Crystal, Symmetry, System, Functional, Remark, Result, expt.
orthorhombic SiSe2, Ibam, -, PET-OMat-S+D3(BJ) (machine-learned potential), -, volume per atom 27.1 Å³ per atom, volume 28.25 Å³/atom (diffraction)
tin nitride, I-43d, -, DFT-LDA, -, shear modulus (VRH average) 56.78 GPa; Young's modulus (Voigt–Reuss–Hill average) 144.8 GPa; c11 142.6 GPa; c12 90.09 GPa; c44 94.56 GPa, "Sn3N4 (γ, spinel, Fd-3m): shear modulus 64 GPa (nanoindentation)"
TiMo2S6, -, "free-standing 2D crystal, in the TiSn2S6 lattice", PW91, -, average DOS within approximately ±0.2 eV of the Fermi level 0.598 states/eV per atom, -
HfTi5N6, P-6m2, -, GGA-PBEsol, -, E_f -1.78 eV per atom, -
Hf2ZrTiN4, Cmmm, -, GGA-PBEsol, -, E_f -1.95 eV per atom, -
cubic strontium fluoride, -, -, SevenNet-l3i5 (machine-learned potential), -, E_f -3.99 eV per atom, formation enthalpy -1217 kJ/mol (fluorite)
HfWTi2O8, Pmmm, -, DFT-LDA, doubtful, average DOS within approximately ±0.4 eV of the Fermi level 0.440 states/eV per atom, -
WMoTe4, Pmn21, -1% biaxial strain in the (001) plane, PBE+D3(BJ), -, average DOS within approximately ±0.4 eV of the Fermi level 0.317 states/eV per atom; E_strain 2.249 meV per atom; average in-plane stress (tensile positive) -1.437 GPa, -
Y4PSe3, Pm-3m, in the Y4PTe3 lattice, SevenNet-l3i5 (machine-learned potential), -, bulk modulus K 32 GPa, -
TiVO4, I-4m2, started as F222, r²SCAN+D3(BJ)-ATM, -, magnetic moment 0.17 μB per atom, -
cyclododecasulfur (sulfur), -, -, HSE06@PBE, -, calculated electronic band gap 3.09 eV, "S (native sulfur, Fddd): band gap 2.6 eV (approximate)"
ZrPCl, P3m1, "biaxial ε∥ = -1.2%, (0001) plane", PET-OMAD-S+D3(BJ) (machine-learned potential), -, E_strain 2.550 meV per atom; average in-plane stress (tensile positive) -1.606 GPa, -
Ba2BiNbO6, P4/mmm, -, vdW-DF-C09, -, average DOS within approximately ±0.2 eV of the Fermi level 0.112 states/eV per atom, -
Na4RuIrO6, C2, uniaxial strain ∥ [100]: +1.5%, GGA-PBE, -, magnetic moment 0.25 μB per atom, -
KLaZr2O6, P4/mmm, -, DFT-LDA, -, calculated minimum direct band gap 3.091 eV, -
orthorhombic platinum silicide, -, "biaxial ε∥ = +1%, (001) plane", WC, -, average DOS within approximately ±0.2 eV of the Fermi level 0.229 states/eV per atom, -